Computed values

Within rev-vdW-DF2, ordered Sc0.8Al0.2N (Immm) is found to have a calculated minimum direct energy gap of 0.769 eV. Within HSE06 hybrid DFT, KNbO3 (potassium niobate) (P4mm) (under uniaxial strain of +2% in the [001] direction) is found to have a calculated minimum direct energy gap of 3.957 eV. LuNO2Ti (I212121) was studied in HSE06 hybrid DFT, where its calculated minimum direct energy gap equals 2.807 eV. Within HSE06 hybrid DFT, AuLa2LiO2Te2 (P-4m2) (biaxial ε_∥ = +0.75%, (001) plane) is found to have a calculated minimum direct energy gap of 2.198 eV, a strain energy of 0.771 meV per atom and an average in-plane stress (tensile positive) of 0.912 GPa. AgCuK2Te2 (P-6m2) was studied in HSE06 hybrid DFT, where its calculated minimum direct energy gap equals 1.360 eV. Within HSE06 hybrid DFT, chalcopyrite cadmium tin phosphide (shear strain of +3% between the [110] and [001] directions) is found to have a calculated minimum direct energy gap of 1.092 eV, a strain energy of 3.168 meV per atom and a τ_shear of 1.327 GPa. In the lab, unstrained CdSnP2 (chalcopyrite, I-42d) shows a band gap of 1.17 eV. Within DFT (PBEsol), ordered Sc0.6In0.4N (R-3m) is found to have a calculated minimum direct energy gap of 1.802 eV. CaMg2N2 (calcium magnesium nitride) (P-3m1) (-2.25% strain along the [0001] axis, no transverse cell relaxation) was studied in DD-RSH-CAM, where its calculated minimum direct energy gap equals 3.745 eV. Experimentally, unstrained CaMg2N2 (trigonal P-3m1) has a band gap of 3.2 eV (powder, 300 K, diffuse reflectance). Zr3Pt4As4 (I-42m) was studied in DFT-LDA, where its calculated minimum direct energy gap equals 0.199 eV. Within HSE06@PBE, Rb3OBr (Pm-3m) is found to have a calculated minimum direct energy gap of 1.837 eV. BN4PSi (R3) was studied in AM05, where its calculated minimum direct energy gap equals 4.598 eV. Within DFT-LDA, Ca2SnTe3 (Immm) is found to have a calculated minimum direct energy gap of 1.170 eV.